Computed values

CuAu-ordered Al0.5Ga0.5N / HSE06@PBE / calculated band gap: 4.2 eV
intermetallic PtNiAl3 (P3m1, No. 156), substitutional Mn on the Ni site, on 1 of 6 sublattice sites / PBEsol (remark: doubtful) / substitutional energy: 1.7 eV
MgHgSe2 (P3m1), (11-20) surface, 4.3 Å film / PBE+D3 (remark: doubtful: it includes the strain energy of another functional's geometry) / surface energy γ: 0.4 J m-2
ordered Ga0.5Al0.5 (Cmmm, No. 65) / PBEsol / lattice parameter a: 8.104 angstrom / b-axis lattice constant: 11.51 angstrom / lattice constant c: 2.906 angstrom / theoretical density: 4.738 g/cm³ / average distance from each atom to its closest neighbor: 2.857 angstrom / shortest interatomic distance d_min: 2.839 angstrom
Ga2TeSe (P-6m2), Bi substituting for Te, 1 in 8 / vdW-DF-cx (remark: doubtful) / net spin magnetic moment per cell: 0.425 μ_B / highest spin magnetic moment among all atomic sites: 0.104 μ_B
aluminum selenide (R3, No. 146), substitutional As on the Se site (site 2 of 4), on 1 of 24 sublattice sites / RPBE / calculated max. energy gap near EF: 1.315 eV / calculated energy of the lowest unoccupied state relative to the highest occupied state: 0.000 eV [measured: undoped Al2Se3 (defect wurtzite, P63mc): band gap 3.1 eV (300 K)]
Al3Ga3N5P (P3m1, No. 156), substitutional Zn on the Al site (site 2 of 3), on 1 of 9 sublattice sites / PBEsol / N(E) within ~0.4 eV of EF: 0.038 states/eV per atom
CoWP (Pnma), Zn substituting for Co, 1 in 8 / r2SCAN / N(E) within ~0.4 eV of EF: 0.629 states/eV per atom
TaC, (110) film, about 8 Å thick / PBEsol / lattice parameter a: 3.142 angstrom / b-axis lattice constant: 4.443 angstrom / average distance from each atom to its closest neighbor: 2.142 angstrom / vertical distance between the top and bottom atoms: 6.309 angstrom
ordered Ba0.5Sr0.5ZrO3(100) (I-42m, No. 121), 8.8 Å thick film / MACE-MPA-0+D3(BJ) (machine-learned potential) / surface energy γ: 1.4 J m-2
intermetallic Mo2Fe(001) (Fmmm, No. 69), 12.9 Å thick film / PBE (remark: doubtful) / total magnetic moment per atom: 0.7 μB per atom
ordered Hf0.5Zr0.5O2 (P-4m2, No. 115), neutral Zr-on-Hf antisite, 24-atom supercell, referenced to the pure elements / MACE-MPA-0 (machine-learned potential) / ΔEf: 0.6 eV
Bi2S3 (R-3m) / PBE+D3 / atomic volume: 26 Å³/atom [measured: Bi2S3 (Pnma): volume 25.11 Å³/atom (diffraction)]
ordered In0.8Ga0.2P (R3m, No. 160) / PBE / lowest Γ-point phonon frequency excluding acoustic modes (imaginary reported as negative): 39.78 cm-1
ordered Cd0.25Hg0.75Te (P-43m, No. 215) / PBEsol / theoretical density: 7.363 g/cm³ / average distance from each atom to its closest neighbor: 2.818 angstrom / lattice parameter a: 6.512 angstrom / average distance from Cd to its 4 nearest neighbors: 2.815 angstrom / average distance from Hg to its 4 nearest neighbors: 2.821 angstrom
FeCoSi4 (R-3m) / SevenNet-l3i5 (machine-learned potential) / bulk elastic modulus: 175 GPa
ordered Ge0.25Si0.75 (P3m1, No. 156), neutral Si monovacancy (site 2 of 9), 48-site supercell, μ_Si at the Si-rich limit / PBE (remark: doubtful: it includes the strain energy of another functional's geometry) / ΔEf: 2.1 eV
WMoS4 (P-3m1), neutral Mo-on-W antisite, 48-atom cell / HSE06@PBE / calculated max. energy gap near EF: 1.307 eV / calculated energy of the lowest unoccupied state relative to the highest occupied state: 1.307 eV [measured: undoped WMoS4 (alloy, P63/mmc): band gap 1.4 eV (photoluminescence at ambient conditions)]
cobalt iridium carbide (CoIr3C) (P4/mmm, No. 123) / PBE / atomic volume: 13 Å³/atom
lithium hydrosulfide (Pmc2_1, No. 26), neutral H monovacancy (site 2 of 2), supercell size: 24 atoms / PBEsol / net spin magnetic moment per cell: 1 μ_B / highest spin magnetic moment among all atomic sites: 0.166 μ_B
platinum cadmium arsenide (Pt5CdAs) (P4/mmm, No. 123), neutral Pt interstitial, 28-atom supercell, referenced to the pure elements / PET-OMAD-S (machine-learned potential) / ΔEf: 1.8 eV
K2Pb2Si2O7 (P-3) / MACE-MPA-0 (machine-learned potential) / heat of formation: -2.3 eV per atom
HfO2 (P42/nmc), (100) surface, 3.5 Å film / LDA / ionisation energy: 6.4 eV
intermetallic Mg2PtAg(110) (P4/mmm, No. 123), 6.6 Å thick film / PBE / workfunction: 4.0 eV